When the neutral Va_La defect in ZnPt4La (space group F-43m, no. 216) (24-atom supercell) is calculated with DFT-r2SCAN, the mean radial displacement of the defect's first coordination shell (positive outward) is -0.339 Å and the greatest distance moved by any host atom is 1.244 Å. We ran DFT-PBEsol on ZnAg2F5 (001) (space group Cmcm, no. 63) (10.6 Å thick layer) and found that its surface energy is 0.16 J/m2. When the Nb_Au defect in A15 AuTa3 (6.25% Nb substitution) is calculated with r²SCAN+D3(BJ)-ATM, the DOS near EF (about ±0.4 eV) is 1.002 states/eV per atom. When Tl2CO3 (001) (space group C2/m, no. 12) (12.8 Å thick layer) is calculated with TM, the conduction band minimum below the vacuum level is 2.72 eV. When RhPb2 (space group I4/mcm) is calculated with LAK, the DOS near EF (about ±0.4 eV) is 0.540 states/eV per atom. We ran HSE12s on ScYO2 (11-20) (space group R-3m, no. 166) (10.6 Å thick layer) and found that its calculated energy gap is 0.00 eV. We ran r²SCAN+rVV10 on the Sr_Ta defect in β-Ta2N (substitution level 1/18) and found that its DOS near EF (about ±0.4 eV) is 0.307 states/eV per atom. We ran optB86b-vdW on InNiPdY (space group F-43m, no. 216) and found that its DOS near EF (about ±0.2 eV) is 0.600 states/eV per atom and its Fermi-surface average of vF is 5.531 10⁵ m/s. When IrLaCa2 (010) (space group Pnma, no. 62) (9.6 Å thick layer) is calculated with DFT-HSE06, the WF is 2.58 eV. We ran MACE-MPA-0 (machine-learned potential) on the H_O defect (site 1 of 5) in CaGe2O5 (space group P-1, no. 2) (substitution level 1/20) (remark: doubtful) and found that its ΔE_sub is 3.41 eV. When TcRbCs2O4 (space group I-42m, no. 121) is calculated with DFT-PBEsol, the calculated energy gap is 0.98 eV. We ran DFT-HSE06 on the (010) surface of Ca2YAu2AgIn3 (space group Amm2) (13.5 Å film) and found that its calculated energy gap is 0.00 eV. When HfTaSe2Te2 (space group P-1) is calculated with optPBE-vdW, the DOS near EF (about ±0.4 eV) is 0.483 states/eV per atom. We ran PET-MAD-S 1.6 (machine-learned potential) on Sc2RhZn (space group Fm-3m) and found that its Hill shear modulus is 41.03 GPa, its Hill Young's modulus EH is 109.1 GPa, its elastic stiffness constant C11 is 154.2 GPa, its elastic stiffness constant C12 is 83.18 GPa, its elastic stiffness constant C44 is 45.18 GPa and its Poisson's ratio (Hill) is 0.330. When inverse Heusler CoFe2Ge is calculated with r²SCAN+rVV10, the magnetization M is 1.44 μB/atom. As measured, it has a saturation moment per atom of 1.25 μB (polycrystal, 5 K, SQUID magnetometry at 5 T). When the Ge_O defect in wurtzite BeO (substitution level 1/24) is calculated with PBEsol+SOC, the net magnetic moment of the simulation cell (spin only) is 1.993 Bohr magnetons, the largest on-site spin moment is 0.727 Bohr magnetons and the maximum absolute m_orb over all atomic sites is 0.002 Bohr magnetons. When the (100) surface of TiMn2Ga5 (space group I4/mmm) (3.8 Å film) is calculated with DFT-HSE06 (remark: doubtful), the WF is 4.27 eV. When GaZn4Ca5 (space group P4/mmm, no. 123) is calculated with DFT-PBEsol (remark: without LO-TO splitting), the ω_max(Γ) is 190 cm⁻¹. When SnPb3Se4 (010) (space group C2/m, no. 12) (8.6 Å thick layer) is calculated with HISS+SOC, the calculated energy gap is 1.19 eV. We ran DFT-PBEsol on the Si_Ga defect (2-fold site) in Ga5Fe (space group I4/mcm, no. 140) (substitution level 1/20) and found that its DOS near EF (about ±0.4 eV) is 0.607 states/eV per atom, its spin polarization ratio near the Fermi energy is -11.05 % and its largest on-site spin moment is 0.273 Bohr magnetons. When the neutral Va_Ca defect in AlGa4Zn3Ca2 (space group P-4m2, no. 115) (40-atom host supercell, chemical potentials taken from the elemental phases) is calculated with DFT-HSE06 (remark: doubtful: it includes the strain energy of another functional's geometry), the ΔEf is 2.80 eV. When the Sb_Sn defect in BiSnCu (space group F-43m, no. 216) (substitution level 1/8) is calculated with DFT-PBEsol, the calculated electronic gap between occupied and empty levels is 0.000 eV. When ZnHgMg2S4 (space group P3m1, no. 156) is calculated with r²SCAN+SOC, the harmonic mean of the directional hole effective masses is 0.501 m₀. When Mn8N (space group Fm-3m, no. 225) is calculated with PET-OMat-S (machine-learned potential), the cell volume per atom is 10.6 Å^3/atom.